According to PBE+U, Gd3NbSb5 (P6_3/mcm, #193) has a theoretical gap between occupied and unoccupied bands at the sampled k-points (may overestimate the band gap, reported as 0 below 0.1 eV) of 0.00 eV. According to MACE-MPA-0+D3(BJ) (machine-learned potential), LuNbO4 (P2/c, #13) has an average volume per atom of 11.8 Å^3/atom. At the LDA (VWN) level, PW (Fm-3m, #225) (P = 2.5 GPa) shows a density of states within about 0.2 eV of the Fermi energy of 1.063 states/eV per atom. At the EAM (force field) level, NiFe (R-3m) (+1% uniaxial strain along [0001]) shows an average volume per atom of 11.3 Å^3/atom. Experiment gives unstrained NiFe (P4/mmm) a volume of 11.49 Å³/atom (diffraction). At the DFT-PBE level, Mo2S8VW (P3m1, #156) shows a density of states within about 0.4 eV of the Fermi energy of 0.162 states/eV per atom, a spin polarization near the Fermi level of -19.91 % and a maximum local spin moment of 0.637 μB. At the rVV10 level, SnSO4 (Pnma) (at 3 GPa) shows a unit cell dimension a of 8.365 Å, a b of 5.375 Å, a lattice parameter c of 6.909 Å, a volumetric mass density of 4.593 g/cm³, an average distance from each atom to its closest neighbor of 1.652 Å and a shortest O–X distance (X in the first shell) of 1.482 Å. When SnSO4 (Pnma) is measured, a = 8.799, b = 5.319, c = 7.115 Å (diffraction, on the paper's own axes). When SnSO4 (Pnma) at ambient pressure is measured, the density is 4.185 g/cm³ (calculated from X-ray cell). According to DFT-PBEsol, AgNa3O3 (P4_2/mnm, #136) has an average volume per atom of 14.4 Å^3/atom. At the DFT-PBE level, Bi2ScAlO6 (P4/mmm) (at 16 GPa) shows an average volume per atom of 11.3 Å^3/atom. At the DFT (LDA) level, Ru5Si3 (P6_3/mcm, #193) shows a theoretical bandgap energy of 0.00 eV. At the vdW-DF-cx level, FeMn2Ni3 (Pmmm, #47) shows a density of states within about 0.2 eV of the Fermi energy of 1.246 states/eV per atom, a spin polarization near the Fermi level of 30.28 % and a maximum local spin moment of 2.370 μB. According to DFT-PBEsol, Mo3N6TaW2 (P3m1, #156) has a density of states within about 0.4 eV of the Fermi energy of 0.686 states/eV per atom. At the Stillinger-Weber (force field) level, Cd3SSeTe (Cm, #8) shows a min. optical phonon freq. at Γ (imag. as negative) of 54.41 cm^-1.